First-principles data

crystal & symmetry & system & experiment & theory & remark & result \\
\hline
ErCo₂Ge & Pnma & - & - & DFT (PBE) & - & lattice parameter along the a axis 7.085 angstrom; cell length b 6.456 angstrom; c lattice constant 5.421 angstrom \\
InGa$_{2}$P$_{3}$ & Cmc2$_{1}$ & -1% uniaxial strain along [100] & - & GFN1-xTB (tight binding) & - & energy difference ΔE with respect to the unstrained lattice 0.729 meV per atom; σ (uniaxial, tension positive) -1.021 GPa \\
rock-salt NbC & Fm$\bar{3}$m & - & density = 7.78 g/cm³ (B1 (rock salt)), a = 4.461 Å (γ, fcc (rock-salt)) & DFT (PBEsol) & - & ρ 7.909 g/cc; mean nearest-neighbour (NN) spacing 2.225 angstrom; lattice parameter along the a axis 4.450 angstrom; average of the 6 shortest interatomic distances from the Nb site 2.225 angstrom \\
CdZnS2 & P3m1 & - & - & DFT (PBE) & - & mean atomic volume 23.0 Å^3/atom \\
CoNi3Al4 & P4/mmm & - & - & DFT (PBEsol) & - & mean atomic volume 11.6 Å^3/atom \\
Li$_{2}$TaSbO$_{6}$ & R$\bar{3}$ & - & - & MACE-MPA-0+D3(BJ) (machine-learned potential) & - & mean atomic volume 10.6 Å^3/atom \\
KBiHf2O6 & Amm2 & - & - & DFT (PBEsol) & - & harmonic mean of the directional hole effective masses 1.711 m_e \\
HfZr$_{2}$GeO$_{8}$ & Pmm2 & - & - & DFT (PBE) & - & E$_{form}$ -2.81 eV per atom \\
CdCl$_{2}$ & R$\bar{3}$m & - & - & DFT-LDA & without LO-TO splitting & ω$_{max}$(Γ) 236 1/cm \\
CdZrCSe & P3m1 & +2% uniaxial strain along [0001] & - & HSE06 hybrid DFT & - & computed minimum vertical band gap 1.696 eV \\
SiSn & Fm-3m & - & - & MACE-MPA-0 (machine-learned potential) & - & E$_{form}$ 0.32 eV per atom \\
high-temperature LaIr$_{2}$Si$_{2}$ & - & - & LaIr2Si2 (I4/mmm): volume = 17.18 Å³/atom (diffraction) & DFT (PBEsol) & - & mean atomic volume 17.3 Å^3/atom \\
ZnLu$_{2}$O$_{4}$ & I4/mmm & - & - & AM05 & - & computed minimum vertical band gap 3.020 eV \\
BaSnN$_{2}$C$_{2}$S$_{2}$Cl$_{2}$ & Pm & +1.6% biaxial strain in the (001) plane & - & HSE06@PBE & doubtful: the step to a band edge, which was taken from another method's bands, may not hold here & computed band-gap energy 3.45 eV \\
Ba & Im$\bar{3}$m & - & volume = 63.44 Å³/atom (300 K, diffraction) & DFT (PBEsol) & - & mean atomic volume 58.4 Å^3/atom \\
hexagonal Ag$_{2}$O & - & - & Ag2O (Pn-3m): volume = 17.98 Å³/atom (diffraction) & DFT-LDA & - & mean atomic volume 13.4 Å^3/atom \\
NbW$_{2}$Mo$_{2}$Si$_{10}$ & Fmmm & -0.8% biaxial strain in the (100) plane & - & DFT (PBEsol) & - & lattice parameter along the a axis 4.552 angstrom; cell length b 7.824 angstrom; c lattice constant 22.50 angstrom; ρ 7.735 g/cc; mean nearest-neighbour (NN) spacing 2.590 angstrom; minimum distance from Mo to its nearest neighbors 2.579 angstrom \\
AsPN$_{2}$Cl$_{4}$ & Cm & - & - & PBE+D3(BJ) & - & mean atomic volume 23.8 Å^3/atom \\
Zn$_{2}$SSe & P3m1 & -2.4% biaxial strain in the (0001) plane & - & DFT (PBEsol) & - & energy difference ΔE with respect to the unstrained lattice 11.56 meV per atom; mean biaxial stress (tension positive) -3.614 GPa \\
MgZn & P6$_{3}$/mmc & - & - & DFT-LDA & - & average DOS within approximately ±0.4 eV of the Fermi level 0.337 states/eV per atom \\
CrMnV$_{2}$O$_{8}$ & C2/m & - & - & r2SCAN meta-GGA & - & highest spin moment of any atom 3.730 μ_B \\
GaAl$_{2}$PAs$_{2}$ & I$\bar{4}$m2 & +3% biaxial strain in the (001) plane & - & PBE+D3 & - & mean atomic volume 23.0 Å^3/atom \\
chalcopyrite CuInSe$_{2}$ & - & +1.5% uniaxial strain along [110] & unstrained CuInSe2 (chalcopyrite, I-42d): a = 5.78, c = 11.6 Å (300 K), density = 5.89 g/cm³ & DFT (PBE) & - & lattice parameter along the a axis 5.915 angstrom; c lattice constant 11.69 angstrom; ρ 5.462 g/cc; mean nearest-neighbour (NN) spacing 2.502 angstrom; minimum distance from Cu to its nearest neighbors 2.452 angstrom; longest Cu–neighbour distance in the first coordination sphere 2.457 angstrom \\
TiSnAs2S2 & Imm2 & - & - & r2SCAN+rVV10 & - & average DOS within approximately ±0.2 eV of the Fermi level 0.511 states/eV per atom \\